DFT results

We ran DFT-PBEsol on VTiC₂ (space group P4/mmm, tetragonal) and found that its Debye temperature ΘD from the average sound velocity is 973.5 K.

When BN (space group P-6m2) (-3% biaxial strain in the (0001) plane) is calculated with rev-vdW-DF2, the cell length a is 2.436 Å, the c-axis length is 6.483 Å, the mass per unit volume is 2.473 g/cm3, the mean NN distance is 1.407 Å, the shortest B–neighbor distance in the first coordination shell is 1.407 Å and the longest B bond length in the first coordination shell is 1.407 Å. Experiment gives unstrained BN (cubic (borazon), F-43m) a density of 3.45 g/cm³ (single crystal). Experiment gives unstrained BN (α-BN, graphite type, P-6m2) a = 2.504, c = 6.674 Å.

When c-boron monophosphide (under uniaxial strain of -3% in the [111] direction) is calculated with MACE-MPA-0 (machine-learned potential), the E_strained − E_unstrained is 11.28 meV atom⁻¹ and the uniaxial stress (+ tensile, − compressive) is -10.33 GPa.

When NbMo2B6 (space group R-3m) is calculated with PET-OMAD-S (machine-learned potential), the E_form is -0.48 eV/atom.

When AlNaSi (space group P4/nmm, tetragonal) is calculated with PET-OMAD-S (machine-learned potential), the average volume per atom is 20.5 Å³ per atom. Experiment gives it a volume of 21.03 Å³/atom (diffraction).

We ran DFT-PBE on cubic boron monoarsenide (space group F-43m, cubic) (P = 5 GPa) and found that its conduction-band effective mass is 0.29 mₑ.

We ran DFT-PBEsol on orthorhombic OsB2 (space group Pmmn) (+2.4% biaxial strain in the (010) plane, other dimensions held) and found that its mean NN distance is 1.950 Å, its shortest Os–neighbor distance in the first coordination shell is 2.199 Å and its longest Os bond length in the first coordination shell is 2.345 Å.

We ran DFT-PBEsol on rock-salt ScSe (space group Fm-3m) and found that its near-Fermi-level density of states (DOS, window half-width ≈ 0.2 eV) is 0.591 states/eV per atom, its average Fermi velocity is 6.696 10⁵ m/s, its Drude plasma energy ħω_p averaged over directions is 6.119 eV and its (ρλ)_avg over directions is 9.335 10⁻¹⁶ Ω m².